When tetragonal PtCoFe2 (No. 99) is calculated with MACE-MPA-0 (machine-learned potential), the C44 is 111.1 GPa, the ν_H is 0.326, the longitudinal wave velocity of the polycrystalline aggregate is 5.054 km s⁻¹, the transverse sound velocity v_t of the polycrystalline aggregate is 2.570 km s⁻¹ and the Θ_D (elastic) is 365.6 K. We ran DFT (PBE) on trigonal In2GaAsSb2 (No. 156) and found that its C44 is 20.98 GPa, its ν_H is 0.271, its theoretical Vickers hardness (H_v, empirical model) is 3.441 GPa, its longitudinal wave velocity of the polycrystalline aggregate is 3.689 km s⁻¹, its transverse sound velocity v_t of the polycrystalline aggregate is 2.066 km s⁻¹ and its Θ_D (elastic) is 215.6 K. We ran SevenNet-0 (machine-learned potential) on ilmenite-type MgGeO3 (R-3) and found that its C44 is 69.45 GPa, its ν_H is 0.287, its longitudinal wave velocity of the polycrystalline aggregate is 7.673 km s⁻¹, its transverse sound velocity v_t of the polycrystalline aggregate is 4.194 km s⁻¹ and its Θ_D (elastic) is 644.0 K. When it is measured, the longitudinal speed of sound is 7.97 km/s (ilmenite structure, polycrystal) and the transverse speed of sound is 4.21 km/s (ilmenite structure, polycrystal). We ran PET-OMat-S (machine-learned potential) on trigonal Sn3Ag2 (No. 164) (remark: doubtful: it relaxed to a cell whose proportions differ from the given one's by over 8%) and found that its C44 is 8.18 GPa, its ν_H is 0.439, its longitudinal wave velocity of the polycrystalline aggregate is 2.681 km s⁻¹, its transverse sound velocity v_t of the polycrystalline aggregate is 0.887 km s⁻¹ and its Θ_D (elastic) is 102.7 K. We ran PET-MAD-S 1.6 (machine-learned potential) on tetragonal BiPd2La2 (No. 127) and found that its C44 is 21.71 GPa, its ν_H is 0.328, its longitudinal wave velocity of the polycrystalline aggregate is 3.251 km s⁻¹, its transverse sound velocity v_t of the polycrystalline aggregate is 1.646 km s⁻¹ and its Θ_D (elastic) is 186.5 K. We ran DFT (PBEsol) on cubic Ba3GeTe4 (No. 221) and found that its C44 is 9.41 GPa. When TiSiC2 (P3m1) is calculated with SevenNet-l3i5 (machine-learned potential), the C44 is 19.13 GPa, the ν_H is 0.368, the longitudinal wave velocity of the polycrystalline aggregate is 7.826 km s⁻¹, the transverse sound velocity v_t of the polycrystalline aggregate is 3.576 km s⁻¹ and the Θ_D (elastic) is 529.1 K. We ran DFT (PBE) on Al3NPAs (P3m1) and found that its C44 is 39.12 GPa, its ν_H is 0.318, its theoretical Vickers hardness (H_v, empirical model) is 5.607 GPa, its longitudinal wave velocity of the polycrystalline aggregate is 6.706 km s⁻¹, its transverse sound velocity v_t of the polycrystalline aggregate is 3.466 km s⁻¹ and its Θ_D (elastic) is 440.9 K. We ran DFT (r2SCAN) on rock-salt NbC (No. 225) and found that its C44 is 178.7 GPa, its ν_H is 0.224, its longitudinal wave velocity of the polycrystalline aggregate is 8.767 km s⁻¹, its transverse sound velocity v_t of the polycrystalline aggregate is 5.231 km s⁻¹ and its Θ_D (elastic) is 769.2 K. In experiments on it, the C44 is 150 GPa (rock salt, single crystal), the Poisson's ratio is 0.22 (experiment of Brown et al. 1966) and the Debye temperature is 742 K (from elastic constants, per gram-atom basis, average or preferred value). We ran PET-MAD-S 1.6+D3(BJ) (machine-learned potential) on trigonal AlGa2P3 (No. 156) and found that its C44 is 43.04 GPa, its ν_H is 0.251, its theoretical Vickers hardness (H_v, empirical model) is 7.414 GPa, its longitudinal wave velocity of the polycrystalline aggregate is 6.416 km s⁻¹, its transverse sound velocity v_t of the polycrystalline aggregate is 3.702 km s⁻¹ and its Θ_D (elastic) is 450.5 K. When Ta2VOs (Fm-3m) is calculated with DFT (PBE), the C44 is 86.43 GPa, the ν_H is 0.325, the longitudinal wave velocity of the polycrystalline aggregate is 4.899 km s⁻¹, the transverse sound velocity v_t of the polycrystalline aggregate is 2.493 km s⁻¹ and the Θ_D (elastic) is 331.0 K. We ran DFT (PBEsol) on tetragonal GaIn2P3 (No. 119) (lattice fixed to that of In2GaAs3) (remark: doubtful: a control may not isolate what it is meant to, or may not be quite as described) and found that its C44 is 41.31 GPa. When trigonal Cu3CdS2Se2 (No. 156) is calculated with PET-OMAD-S (machine-learned potential), the C44 is 11.12 GPa. When β-LiPb (Pm-3m) is calculated with DFT (r2SCAN), the C44 is 17.00 GPa, the ν_H is 0.353, the longitudinal wave velocity of the polycrystalline aggregate is 2.547 km s⁻¹, the transverse sound velocity v_t of the polycrystalline aggregate is 1.213 km s⁻¹ and the Θ_D (elastic) is 144.7 K. We ran DFT (PBEsol) on Co4N (Pm-3m) (on the lattice of Mn4N) and found that its C44 is 87.89 GPa, its largest local spin magnetic moment μ_spin is 1.940 μB, its ν_H is 0.303, its longitudinal wave velocity of the polycrystalline aggregate is 6.815 km s⁻¹, its transverse sound velocity v_t of the polycrystalline aggregate is 3.625 km s⁻¹ and its Θ_D (elastic) is 559.6 K. As measured, Co4N (Pm-3m) has an ordered moment of 1.48 μB (film, for Co, 300 K, XMCD). We ran MACE-MPA-0+D3(BJ) (machine-learned potential) on tetragonal CdI2 (No. 137) and found that its C44 is 9.41 GPa and its ν_H is 0.285. In experiments on CdI2 (CdI2 type, P-3m1), the Poisson's ratio is 0.305 (298 K, Hill average from single-crystal constants, Brillouin scattering).